DFT results

ε-dititanium nitride was studied in PET-OMat-S (machine-learned potential), where its E_f equals -1.4 eV/atom. Experiment gives Ti2N (P42/mnm) a formation enthalpy of -397.4 kJ/mol (handbook value quoted as experimental). A sheet of Ta2AgF12 [P-1] (layer count 1) was studied in PET-MAD-S 1.6 (machine-learned potential) (remark: doubtful: it includes the strain energy of another functional's geometry), where its E_f equals -3.0 eV/atom. Within SCAN+rVV10, MoSi2O6 [C2/c] (remark: doubtful: it includes the strain energy of another functional's geometry) is found to have an E_f of -2.7 eV/atom. La2Al2Pb3Ge [P3m1] was studied in LDA, where its E_f equals -0.3 eV/atom. Sn4Ge6S2Te7Se [Pm] was studied in MACE-MPA-0 (machine-learned potential), where its E_f equals -0.2 eV/atom. Within mBEEF, a sheet of WMo2SnS8 [Pm] (layer count 1) (remark: doubtful: it includes the strain energy of another functional's geometry) is found to have an E_f of -0.5 eV/atom. Within r2SCAN+SOC, Ag6ZnGa5 [C2/m] (remark: doubtful: it includes the strain energy of another functional's geometry) is found to have an E_f of 0.0 eV/atom. Within r2SCAN, Ta2TiNb3Pt2 [C2] is found to have an E_f of -0.5 eV/atom. Within AM05, AlTiTaO6 [P42nm] (remark: doubtful: it includes the strain energy of another functional's geometry) is found to have an E_f of -3.0 eV/atom. Within HSE06, MgTiN2 [R-3m] (remark: doubtful: it includes the strain energy of another functional's geometry) is found to have an E_f of -1.5 eV/atom. In4Sn4BiSb3 [P-43m] was studied in HSE06 (remark: doubtful: it includes the strain energy of another functional's geometry), where its E_f equals 0.2 eV/atom. dicesium pentafluoroaluminate (Cs2AlF5) [P4/mmm] was studied in SevenNet-l3i5 (machine-learned potential), where its E_f equals -3.3 eV/atom.